According to SevenNet-l3i5 (machine-learned potential), Ni4AuIn3 in P4/mmm, no. 123 (remark: doubtful: it relaxed to a cell whose proportions differ from the given one's by over 8%; without LO-TO splitting) has a maximum zone-center phonon frequency (no LO-TO splitting) of 200 cm-1.
At the r2SCAN meta-GGA level, Ca2O2Cl3 in C2/m, no. 12 (under uniaxial strain of -2% in the [100] direction) (remark: without LO-TO splitting) shows a maximum zone-center phonon frequency (no LO-TO splitting) of 1157 cm-1.
According to PET-OMAD-S (machine-learned potential), ε1-Cu3Ge in Pmmn (remark: without LO-TO splitting) has a maximum zone-center phonon frequency (no LO-TO splitting) of 230 cm-1.
According to PET-OMat-S (machine-learned potential), Ba3La in Cmmm, no. 65 (with the lattice vectors of Ba3Sr) (remark: without LO-TO splitting) has a maximum zone-center phonon frequency (no LO-TO splitting) of 70 cm-1.
According to DFT-LDA, RbMgBi in P4/nmm, no. 129 (-0.75% equibiaxial strain in (110)) (remark: without LO-TO splitting) has a maximum zone-center phonon frequency (no LO-TO splitting) of 249 cm-1.
At the GGA-PBEsol level, BaRuNiGe2 in I-4m2, no. 119 (remark: without LO-TO splitting) shows a maximum zone-center phonon frequency (no LO-TO splitting) of 290 cm-1.
According to PET-OMat-S (machine-learned potential), Re3Si4 in I4/mmm, no. 139 (with the lattice vectors of Mn3Si4) (remark: without LO-TO splitting) has a maximum zone-center phonon frequency (no LO-TO splitting) of 545 cm-1.
At the r2SCAN meta-GGA level, InAl2P2As in P3m1, no. 156 (+1.5% equibiaxial strain in (10-10)) (remark: without LO-TO splitting) shows a maximum zone-center phonon frequency (no LO-TO splitting) of 413 cm-1.
At the PET-MAD-S 1.6 (machine-learned potential) level, Au4PdSn3 in Pmm2, no. 25 (remark: without LO-TO splitting) shows a maximum zone-center phonon frequency (no LO-TO splitting) of 176 cm-1.
At the PBEsol+SOC level, InAl3As4 in P3m1, no. 156 (remark: without LO-TO splitting) shows a maximum zone-center phonon frequency (no LO-TO splitting) of 368 cm-1.
At the HSE06 hybrid DFT level, AcScTeO6 in P312 (-1% uniaxial strain along [0001]) (remark: without LO-TO splitting) shows a maximum zone-center phonon frequency (no LO-TO splitting) of 723 cm-1.
According to r2SCAN meta-GGA, wurtzite indium monoantimonide (-3% equibiaxial strain in (0001)) (remark: without LO-TO splitting) has a maximum zone-center phonon frequency (no LO-TO splitting) of 187 cm-1. In the lab, unstrained InSb (F-43m) shows a highest zone-centre phonon of 184.8 cm⁻¹.